DFT results

[PBEsol] CoFeF6 (R-3): total magnetic moment per atom = 0.12 μ_B/atom
[PBEsol] Al2SrCa2As4 (C2/m), [001]–[010] shear strain: +2.25%: mean NN distance = 2.650 Å, minimum distance from As to its nearest neighbors = 2.441 Å, longest As bond length in the first coordination shell = 2.575 Å
[MACE-MPA-0 (machine-learned potential)] ordered Si0.5Sn0.5 (P63mc): cell volume per atom = 27.4 Å³ per atom
[r2SCAN] NiCo4RhCu2 (P4/mmm): mean density of states in a window of roughly ±0.2 eV centred on EF = 0.878 states/eV per atom, electron spin polarization in an energy window around EF = -67.81 %, elastic constant C11 = 60.83 GPa, elastic constant C12 = 311.9 GPa, elastic constant C13 = 156.8 GPa, elastic constant C33 = 278.7 GPa
[r2SCAN] Pb2FeTaO6 (Pmm2), +1% uniaxial strain along [001] (remark: not the ground state): longest Pb bond length in the first coordination shell = 3.253 Å
[HSE06] Cu2Mo (I4/mmm): cell volume per atom = 13.0 Å³ per atom
[r2SCAN] Al4In2As5P (P3m1): calculated bandgap energy = 1.39 eV
[PET-OMat-S (machine-learned potential)] Zr5Hf2C3N4 (R3m), pressurized to 4 GPa: cell volume per atom = 12.2 Å³ per atom
[PBEsol] Np2KTe6 (Immm): longest Np bond length in the first coordination shell = 3.143 Å
[HSE06] Pt2IrTi3Si3 (P3m1): calculated bandgap energy = 0.00 eV
[HSE12s] Al3Ga3In2As8 (P3m1), P3m1-type order, 30% pairs of dissimilar atoms: calculated minimum direct band gap = 1.015 eV
[r2SCAN+D3(BJ)] C10H10Cl4N2Pt (C2/m), pressurized to 1.5 GPa: cell volume per atom = 10.7 Å³ per atom; vs lab value: C10H10Cl4N2Pt (C2/m) at ambient pressure: volume 11.74 Å³/atom (173 K, diffraction)